DFT results

1. Li3AgCl3Br in I4mm, No. 107, (100) slab, 12.9 Å thin film: revPBE calculated bandgap energy 2.69 eV
2. NaLiNb2O6 in R3, No. 146, neutral lithium monovacancy (V_Li), 40-atom supercell, referenced to the pure elements: DFT (PBE) defect formation enthalpy ΔHf 4.78 eV
3. tetragonal potassium niobate, neutral potassium monovacancy (V_K), supercell of 30 atoms: r2SCAN meta-GGA total spin magnetic moment of the cell 1 Bohr magnetons, largest local magnetic moment (spin contribution) 0.114 Bohr magnetons
4. In2Ga3AsN4 in P1, No. 1, beryllium substituting for gallium (Be_Ga) (site 1 of 3), on 1 of 9 sublattice sites: PBE0 (remark: doubtful) calculated largest energy gap near the Fermi level 1.177 eV
5. Pb2SSe in R-3m, No. 166, (10-10) slab, 4.9 Å thin film: DFT (PBE) electron affinity χ 3.51 eV
6. 211 MAX phase Nb2AlC, (10-10) slab, 5.4 Å thin film: DFT (PBEsol) average nearest-neighbour interatomic distance 2.276 Å, film thickness (nucleus to nucleus) 5.727 Å, smallest interatomic separation 2.132 Å
7. CrMnTe2 in P-3m1: DFT (PBE) magnetic moment per atom 1.90 Bohr magnetons per atom
8. molybdenum phosphide (MoP) in P63/mmc, No. 194, (11-20) slab, 8.0 Å thin film: DFT (PBEsol) average nearest-neighbour interatomic distance 2.371 Å, film thickness (nucleus to nucleus) 6.641 Å, smallest interatomic separation 2.295 Å
9. WRuO4 in Cmmm, No. 65, (100) slab, 13.5 Å thin film: DFT (PBEsol) surface energy per unit area 1.42 J/m²
10. CdHgI4 in P-4m2, No. 115: PBE+D3(BJ) cell parameter a 4.399 Å, unit-cell parameter c 12.48 Å, density ρ 5.642 g/cm3, average nearest-neighbour interatomic distance 2.826 Å, mean interatomic distance between cadmium and its 4 nearest neighbouring atoms 2.817 Å
11. monoclinic zirconia, (100) slab, 10.1 Å thin film: PBE0@PBE calculated bandgap energy 6.13 eV [experimental value: bulk ZrO2 (P21/c): band gap = 5.5 eV]
12. zirconium disulfide (ZrS2) in Pnma, No. 62: r²SCAN+D3(BJ)-ATM cell volume per atom 17.9 Å^3/atom
13. TiIrO4, thin film exposing the (100) face, ~10 Å thick ({110} of the parent tetragonal lattice), outermost O replaced by S: DFT-LDA density of states within about 0.2 eV of the Fermi energy 0.608 states/eV per atom
14. zinc-blende BeS in F-43m, (110) surface, 15.5 Å film: r2SCAN meta-GGA surface energy per unit area 0.70 J/m²
15. AgCuCl2 in P3m1, No. 156: DFT (PBE) calculated bandgap energy 0.32 eV
16. cobalt (Co) in Fm-3m, No. 225, (311) slab, 13.8 Å thin film: DFT (PBE) magnetic moment per atom 1.74 Bohr magnetons per atom